Crystal & Symmetry & System & Functional & Theoretical band gap [eV] & measured \\
\hline
orthorhombic MnFeP2 & Pmn2_1, no. 31 & - & r2SCAN & 0.00 & - \\
monoclinic Na3HF2 & C2/m, no. 12 & (100) slab, 15.1-Å-thick slab & HSE06@PBE & 4.47 & - \\
Ti2ZnSn & Pmmm & - & PW91 & 0.00 & - \\
SrCaPbTiO6 & I-4 & - & SCAN & 2.07 & - \\
NbC & P63/mmc & (10-10) surface, 10.7 Å film & PBEsol & 0.00 & bulk NbC (phase not stated): band gap = 0 eV (a metal, no gap) \\
hexagonal SiC & P-6m2, no. 187 & sheet, 2 monolayers & HSE06@PBE & 2.86 & bulk SiC (4H): band gap = 3.2 eV (approximate value) \\
rhombohedral Al4PAs2Sb & R3m, no. 160 & (11-20) slab, 4.1-Å-thick slab & PBE & 1.88 & - \\
monoclinic Ga3Te2Se & Cm, no. 8 & sheet, 2 monolayers & HSE06@PBE & 1.88 & Ga3Te2Se (alloy, C2/m): band gap = 1.78 eV (nanostructure, room-temperature photoluminescence) \\
orthorhombic HfZrTi2O8 & C222, no. 21 & - & GW (G0W0 from PBE) & 3.78 & - \\
cubic ScPdZnAl & F-43m, no. 216 & - & PBEsol & 0.00 & - \\
triclinic Y2InGa9N12 & P1, no. 1 & - & HSE06@PBE & 2.42 & - \\
orthorhombic SiGe & Pmma, no. 51 & - & PBEsol & 0.29 & Si0.5Ge0.5 (alloy, amorphous): optical gap = 1.43 eV (film, hydrogenated a-Si,Ge:H, about 50 at.% Ge, magnetron sputtered, Tauc plot) \\
TiTaAl2 & Pmmm & - & r2SCAN & 0.00 & - \\
orthorhombic RbRu2Ge2 & Fddd, no. 70 & (010) slab, 5.3-Å-thick slab & PBE & 0.00 & - \\
Ruddlesden-Popper Ba2SnO4 & I4/mmm & (001) surface, 19.9 Å film & PBE & 2.17 & - \\
trigonal InAl2P2As & P3m1, no. 156 & (11-20) slab, 6.0-Å-thick slab & HSEsol & 1.07 & - \\